Simulation summary

formula & symmetry & case & functional & remark & result & observed \\
\hline
GaB4As4Sb & Imm2 & - & optB88-vdW & - & calculated band gap 0.3 eV & - \\
SnSi3 & P-6m2 & - & PET-OMat-S (machine-learned potential) & - & volume 24 Å³/atom & - \\
PtCoO2 delafossite & - & at 5 GPa & HSE06 hybrid DFT & - & calculated band gap 0.0 eV & PtCoO2 (delafossite 3R, R-3m) at ambient pressure: band gap 0 eV (metallic, no gap) \\
HfSnO4 & No. 14 & - & PET-OMAD-S (machine-learned potential) & - & volume 12 Å³/atom & - \\
Sn4STe3 & No. 12 & - & MACE-MPA-0 (machine-learned potential) & - & volume 31 Å³/atom & - \\
Zn3HgS3Se & Amm2 & - & r2SCAN+SOC & - & hole mass (harmonic mean over directions) 0.313 m_e & - \\
Pb2HfGeN4 & Cm & - & SevenNet-0 (machine-learned potential) & - & formation energy -0.3 eV/atom & - \\
Fr2AsOF5 & I4mm & - & PET-MAD-S 1.6 (machine-learned potential) & - & shear modulus (Hill average) 7.35 GPa; Young's modulus (Hill average) 19.91 GPa; elastic constant C11 46.27 GPa; elastic constant C12 10.26 GPa; elastic constant C13 15.54 GPa; elastic constant C33 32.37 GPa & - \\
cubic TiC & - & -1.5% [001] uniaxial strain & GGA-PBEsol & - & volume 10 Å³/atom & unstrained TiC (Fm-3m): volume 10.13 Å³/atom (diffraction) \\
VTiCN & R-3m & - & HSE03 & - & density of states within about 0.2 eV of the Fermi level 0.358 states/eV per atom & - \\
CuP & Cmcm & on the lattice of RuP & HSE06 hybrid DFT & doubtful & mean Fermi velocity 7.861 10⁵ m/s & - \\
Cu2AuIn & No. 123 & - & SCAN+rVV10 & - & volume 15 Å³/atom & - \\
PbN3Cl & No. 11 & - & WC & - & calculated smallest direct gap 2.766 eV & - \\
HfSnPtSe6 & No. 146 & (0001) biaxial strain, ε = -2.4% & r2SCAN+rVV10 & - & volume 24 Å³/atom & - \\
SbNO & Cc & +0.5% biaxial strain in the (001) plane & r2SCAN meta-GGA & without LO-TO splitting & highest zone-center phonon 886 cm-1 & - \\
WCo & No. 51 & - & r2SCAN meta-GGA & - & lattice constant a 4.263 Å; lattice constant b 2.641 Å; lattice constant c 4.552 Å; density 15.73 g/cm³; mean distance to the nearest neighbour 2.574 Å; shortest distance from W to its first shell of neighbours 2.574 Å & - \\